Ta₂AlLaO₈ (space group P2, monoclinic)
functional: DFT-PBE
density: 7.311 g/cm3
mean NN distance: 1.966 Å
unit-cell parameter a: 4.966 Å
lattice parameter b: 5.752 Å
c-axis length: 5.221 Å
conventional unit cell angle β: 92.74 °

Hg₂PbSSe₂ (space group P-3m1, trigonal)
functional: DFT-PBE
density: 8.829 g/cm3
mean NN distance: 2.893 Å
unit-cell parameter a: 4.149 Å
c-axis length: 10.07 Å
mean distance between the mercury site and the 6 closest atoms: 2.873 Å

fcc elemental antimony
functional: DFT-PBEsol
density: 7.711 g/cm3
mean NN distance: 3.335 Å
unit-cell parameter a: 4.716 Å
mean distance between the antimony site and the 12 closest atoms: 3.335 Å
experiment: a = 4.61 Å (diffraction); Sb (R-3m): density 6.691 g/cm³ (at STP)

CoZrP (space group F-43m, cubic)
functional: DFT-PBE
density: 6.502 g/cm3
mean NN distance: 2.467 Å
unit-cell parameter a: 5.698 Å
mean distance between the phosphorus site and the 4 closest atoms: 2.467 Å

AgLiO (space group Pmmm), at 2.5 GPa
functional: DFT-PBEsol
density: 6.373 g/cm3
mean NN distance: 2.042 Å
mean distance between the lithium site and the 2 closest atoms: 2.034 Å

GaPd₂Sb (space group Pmn2₁, orthorhombic)
functional: DFT-PBEsol
density: 9.632 g/cm3
mean NN distance: 2.571 Å
unit-cell parameter a: 3.735 Å
lattice parameter b: 5.988 Å
c-axis length: 6.235 Å
first-shell ⟨d⟩ at the Pd site: 2.780 Å

Sn₆SSe₃Te₂ (space group Pm, monoclinic)
functional: DFT-PBEsol
density: 6.247 g/cm3
mean NN distance: 2.929 Å
unit-cell parameter a: 7.404 Å
lattice parameter b: 4.263 Å
c-axis length: 10.41 Å
conventional unit cell angle β: 90.19 °

InGaBi2 (space group P-4m2)
functional: DFT-PBEsol
density: 7.200 g/cm3
mean NN distance: 2.796 Å
unit-cell parameter a: 4.607 Å
c-axis length: 6.546 Å
mean distance between the bismuth site and the 4 closest atoms: 2.827 Å

Sn₄Ir₃Pt (space group R3, rhombohedral)
functional: DFT-PBEsol
density: 14.50 g/cm3
mean NN distance: 2.707 Å
unit-cell parameter a: 7.026 Å
c-axis length: 10.02 Å
mean distance between the platinum site and the 7 closest atoms: 2.738 Å

Ru₄LaSb₁₂ (space group Im-3, cubic)
functional: DFT-PBEsol
density: 8.410 g/cm3
mean NN distance: 2.653 Å
unit-cell parameter a: 9.250 Å
mean distance between the antimony site and the 4 closest atoms: 2.770 Å
experiment: a = 9.278 Å (filled skutterudite, high-pressure synthesis)

WHfSe₂Te₂ (space group P3m1, trigonal)
functional: r2SCAN+rVV10
density: 8.463 g/cm3
mean NN distance: 2.669 Å
unit-cell parameter a: 3.660 Å
c-axis length: 13.11 Å
mean distance between the tungsten site and the 6 closest atoms: 2.666 Å

Hf₂ZnO₅ (space group Cmcm, orthorhombic)
functional: DFT-PBEsol
density: 7.905 g/cm3
mean NN distance: 2.003 Å
unit-cell parameter a: 3.933 Å
lattice parameter b: 10.25 Å
c-axis length: 10.47 Å
mean distance between the hafnium site and the 6 closest atoms: 2.077 Å

SnTiCa₂O₆ (space group P4/mmm, tetragonal)
functional: DFT (LDA)
density: 4.798 g/cm3
mean NN distance: 2.074 Å
unit-cell parameter a: 3.905 Å
c-axis length: 7.779 Å
mean distance between the calcium site and the 12 closest atoms: 2.759 Å

ZrGe5N8 (space group R-3m)
functional: DFT (r2SCAN)
density: 6.297 g/cm3
mean NN distance: 1.946 Å
unit-cell parameter a: 5.954 Å
c-axis length: 14.60 Å
mean distance between the zirconium site and the 6 closest atoms: 2.136 Å

GeSnS2 (space group P4mm)
functional: rev-vdW-DF2
density: 4.570 g/cm3
mean NN distance: 2.615 Å
unit-cell parameter a: 4.750 Å
mean distance between the sulfur site and the 4 closest atoms: 2.653 Å

Sc₃B₅Sb₈ (space group P3m1, trigonal)
functional: PBE+D3(BJ)
density: 6.116 g/cm3
mean NN distance: 2.389 Å
unit-cell parameter a: 3.622 Å
c-axis length: 27.79 Å
first-shell ⟨d⟩ at the Sc site: 2.846 Å

Cd₂SnF₆ (space group Cmmm, orthorhombic)
functional: DFT-PBE
density: 5.719 g/cm3
mean NN distance: 2.412 Å
unit-cell parameter a: 5.603 Å
lattice parameter b: 16.82 Å
c-axis length: 5.638 Å

PbSnSr₂O₆ (space group P4/mmm, tetragonal)
functional: DFT-PBE
density: 6.685 g/cm3
mean NN distance: 2.244 Å
unit-cell parameter a: 4.199 Å
c-axis length: 8.412 Å
mean distance between the tin site and the 6 closest atoms: 2.077 Å

Zr₂MgN₃Cl (space group P4/mmm, tetragonal)
functional: DFT-PBEsol
density: 4.982 g/cm3
mean NN distance: 2.213 Å
unit-cell parameter a: 3.165 Å
c-axis length: 9.459 Å
mean distance between the chlorine site and the 6 closest atoms: 2.967 Å

InS (space group P-6m2)
functional: PBE+D3(BJ)
density: 4.659 g/cm3
mean NN distance: 2.533 Å
unit-cell parameter a: 3.880 Å
c-axis length: 16.07 Å
mean distance between the sulfur site and the 3 closest atoms: 2.533 Å
experiment: InS (Pnnm): density 5.18 g/cm³

TiNbPb₂O₆ (space group P4mm, tetragonal)
functional: DFT-PBEsol
density: 8.557 g/cm3
mean NN distance: 2.139 Å
unit-cell parameter a: 5.623 Å
c-axis length: 3.996 Å
mean distance between the niobium site and the 6 closest atoms: 1.997 Å

LiZnC12 (space group P6/mmm)
functional: DFT-PBE
density: 1.907 g/cm3
mean NN distance: 1.700 Å
unit-cell parameter a: 4.296 Å

NbLaSr₂O₆ (space group I4/m, tetragonal)
functional: DFT-PBEsol
density: 5.595 g/cm3
mean NN distance: 2.144 Å
unit-cell parameter a: 5.887 Å
c-axis length: 8.617 Å
mean distance between the lanthanum site and the 6 closest atoms: 2.351 Å

Mg5HgO6 (space group Cmmm)
functional: DFT-PBEsol
density: 5.514 g/cm3
mean NN distance: 2.110 Å
unit-cell parameter a: 4.399 Å
lattice parameter b: 13.11 Å
c-axis length: 4.366 Å
mean distance between the mercury site and the 6 closest atoms: 2.253 Å